When gamma-Mg₂GeO₄ is calculated with HSE06, the enthalpy of formation is -2.4 eV/atom.

When antiperovskite Ca₃GeN is calculated with PBEsol, the enthalpy of formation is -0.8 eV/atom.

We ran r2SCAN+rVV10 on GaTeCl in Pnma and found that its enthalpy of formation is -0.9 eV/atom.

We ran r²SCAN on Y₂Cu₂In in Cmmm and found that its enthalpy of formation is -0.4 eV/atom.

We ran r2SCAN+rVV10 on CuPt-type In₀.₅Ga₀.₅P and found that its enthalpy of formation is -0.4 eV/atom.

We ran optB86b-vdW on TaS₂ in R3m and found that its enthalpy of formation is -1.1 eV/atom. In experiments on TaS2 (P63/mmc), the formation enthalpy is -354 kJ/mol (powder, Kubaschewski's thermochemical tables).

When LuPdGe in P-62m is calculated with r²SCAN, the enthalpy of formation is -0.9 eV/atom.

We ran r²SCAN on CaMgTl2 in Fm-3m and found that its enthalpy of formation is -0.3 eV/atom.